compound  space group  system  lab value  functional  remark  result
Hf₂ZrMoN₄  P4mm, tetragonal  -  -  DFT (PBE)  -  average volume per atom 11.5 Å³/atom
B2 LaMg  -  biaxial ε_∥ = -1%, (110) plane  -  DFT (PBE)  -  density ρ 4.415 g cm⁻³; average distance from each atom to its closest neighbor 3.400 Å; shortest bond length from Mg to its first coordination sphere 3.400 Å; longest Mg–X distance (X = first-shell neighbor) 3.433 Å; lattice strain perpendicular to the (110) planes 0.451 %
Ba₃ZrHf₂O₉  P4/mmm, tetragonal  fixed Ba₃ZrTi₂O₉ cell  -  WC  -  calculated minimum vertical band gap 3.447 eV
NbMoRu6  P4/mmm  +1% biaxial strain in the (001) plane  -  DFT (PBE)  -  average volume per atom 14.6 Å³/atom
rhombohedral Sb2Se3  R-3m  -  -  PBE+D3(BJ)  -  single-crystal elastic constant C44 30.91 GPa
1T-PtS2  P-3m1  -1.2% biaxial strain in the (0001) plane  -  HSE06@PBE  -  calculated minimum vertical band gap 1.436 eV
Ti  Fm-3m  +3% biaxial strain in the (110) plane, other dimensions held  -  PET-OMat-S (machine-learned potential)  -  elastic strain energy 17.54 meV atom⁻¹; avg. in-plane stress (+ = tension) 6.030 GPa
beryllium telluride  F-43m, cubic  -  smallest direct gap = 4.1 eV (zinc blende, 300 K, optical reflection)  HSE03  -  calculated minimum vertical band gap 4.282 eV
ordered Hf₀.₂₅Zr₀.₇₅O₂  Pmm2, orthorhombic  -  -  DFT (PBEsol)  -  calculated bandgap energy 4.09 eV
Ge  P43212  -  Ge (Fd-3m): Poisson's ratio = 0.278 (close to -s12/s11, cube-axis value), Knoop hardness = 7.65 GPa, longitudinal speed of sound = 5400 m/s, or 5.4 km/s; Ge (cubic, Fd-3m): transverse speed of sound = 3.2 km/s  DFT (PBE)  -  single-crystal elastic constant C33 73.00 GPa; single-crystal elastic constant C44 43.41 GPa; VRH Poisson's ratio 0.181; empirically estimated Vickers hardness 6.325 GPa; longitudinal sound speed in the polycrystalline material 4.383 km/s; aggregate shear-wave velocity V_S 2.736 km/s
nickel oxide  R-3m, rhombohedral  -1.2% [0001] uniaxial strain  -  MACE-MPA-0 (machine-learned potential)  -  elastic strain energy 1.243 meV atom⁻¹; applied uniaxial stress (σ > 0 for tension) -3.373 GPa
CdI2-type platinum diselenide  -  -1% [1-100] uniaxial strain  -  optB88-vdW  doubtful: it relaxed to a cell whose proportions differ from the given one's by over 8%  lowest optical-branch frequency at the BZ center (negative for an imaginary mode) 160.4 cm⁻¹
W4S3Se5  Cm  -  -  r²SCAN+rVV10  -  calculated minimum vertical band gap 1.392 eV
RhCoAl₂  P4/mmm, tetragonal  -  -  MACE-MPA-0 (machine-learned potential)  -  Voigt–Reuss–Hill shear modulus 108.0 GPa; Young's modulus (Voigt–Reuss–Hill average) 273.8 GPa; single-crystal elastic constant C11 322.8 GPa; single-crystal elastic constant C12 131.7 GPa; single-crystal elastic constant C13 137.5 GPa; single-crystal elastic constant C33 305.8 GPa
BaSrZr₂O₆  Amm2, orthorhombic  initial space group Cm  -  SevenNet-l3i5 (machine-learned potential)  -  average volume per atom 15.1 Å³/atom
gadolinium oxybromide  P4/nmm, tetragonal  biaxial ε_∥ = -2%, (001) plane  -  SevenNet-l3i5+D3(BJ) (machine-learned potential)  -  average volume per atom 20.4 Å³/atom
wurtzite cadmium sulfide  P6₃mc, hexagonal  biaxial ε_∥ = -1.2%, (11-20) plane  -  DFT (PBEsol)  -  lowest optical-branch frequency at the BZ center (negative for an imaginary mode) 40.58 cm⁻¹
RhAl₂  Fm-3m, cubic  fixed PtAl₂ cell  -  DFT (PBEsol)  without LO-TO splitting  maximum zone-center phonon frequency (no LO-TO splitting) 291 cm⁻¹
BaPb₂P₂  P-3m1, trigonal  -  -  DFT (PBEsol)  -  density ρ 6.812 g cm⁻³; average distance from each atom to its closest neighbor 2.863 Å; lattice parameter along the a axis 4.190 Å; length of lattice vector c 9.838 Å; mean distance between the lead site and the 4 closest atoms 3.058 Å
Mn₂Cu₃In  Cmc2₁, orthorhombic  -  -  DFT (PBE)  -  magnetic moment per atom 0.03 μ_B/atom
Na₂Mn₂Ag₃O₆  P-31m, trigonal  -  -  DFT (r2SCAN)  -  magnetic moment per atom 0.54 μ_B/atom
Fe9CoPtPd  Pm  -1.6% uniaxial strain along [001]  -  DFT (PBEsol)  -  average volume per atom 11.9 Å³/atom
Gd₃Ni₆Pb₂  Im-3m, cubic  -  -  PBE+U  -  max. atomic spin moment m_s 6.950 Bohr magnetons
W₂MoO₉  P-3m1, trigonal  -  -  HSE06@PBE  -  calculated bandgap energy 1.94 eV
NaScF4  R-3m  -  -  rSCAN  -  calculated minimum vertical band gap 6.916 eV
GeBiSb₃Se₇  P3m1, trigonal  -  -  DFT (r2SCAN)  doubtful: the gap is so narrow that the bands may be inverted  electron band mass 0.13 mₑ
InSn  Cmme, orthorhombic  pressure: 0.5 GPa  -  DFT (PBEsol)  -  electronic density of states near the Fermi level (within about 0.2 eV) 0.470 states/eV per atom; ⟨v_F⟩ 10.24 10⁵ m/s
Mn₆Co₂CN  P4/mmm, tetragonal  -  -  PET-OMat-S (machine-learned potential)  -  compression modulus 111 GPa
HfVSe₄  P2/m, monoclinic  biaxial ε_∥ = -0.75%, (100) plane  -  DFT (PBEsol)  -  magnetic moment per atom 0.19 μ_B/atom
CdZnSeTe  P3m1  +0.5% biaxial strain in the (0001) plane  -  Stillinger-Weber (force field)  without LO-TO splitting  maximum zone-center phonon frequency (no LO-TO splitting) 299 cm⁻¹
SnGe3Se4  Pm  -1.5% uniaxial strain along [010]  -  DFT-LDA  -  elastic strain energy 1.104 meV atom⁻¹; applied uniaxial stress (σ > 0 for tension) -1.021 GPa
ordered RuGe₀.₂₅Si₀.₇₅  R3, rhombohedral  fixed Co₄GeSi₃ cell  -  DFT (PBEsol)  -  average distance from each atom to its closest neighbor 2.298 Å; mean distance between the ruthenium site and the 13 closest atoms 2.537 Å